Task: estimate the HSE06 hybrid DFT result for Al$_{4}$Co$_{2}$RhRu [I4/mmm, no. 139] (under biaxial strain of +0.75% in the (001) plane).
Answer: DOS near E$_{F}$ (about ±0.2 eV) 0.160 states/eV per atom, E(ε) − E(0) 1.937 meV/atom and average in-plane stress (σ$_{xx}$ + σ$_{yy}$)/2 (tensile > 0) 3.221 GPa

Q: What does r2SCAN meta-GGA give for In$_{2}$Ge$_{2}$O$_{7}$ [Fd$\bar{3}$m, no. 227] (under biaxial strain of +0.75% in the (111) plane)?
A: The electron effective mass is 0.22 m_e.

Task: estimate the BEEF-vdW result for SnCaO$_{3}$ [R$\bar{3}$, no. 148] ([1$\bar{1}$00], [11$\bar{2}$0] shear strain component = +1.5%).
Answer: theoretical E$_{g}$ 3.2 eV
In experiments on unstrained SnCaO3 (R-3), the band gap is 4.4 eV (powder, optical absorption).

Q: What does r2SCAN meta-GGA give for V$_{2}$Ca$_{3}$O$_{8}$ [C2/m, no. 12] (-2.25% [010] uniaxial strain)?
A: The longest V–neighbour distance in the first coordination sphere is 1.735 angstrom and the ⟨ε$_{⊥}$⟩ is 0.624 %.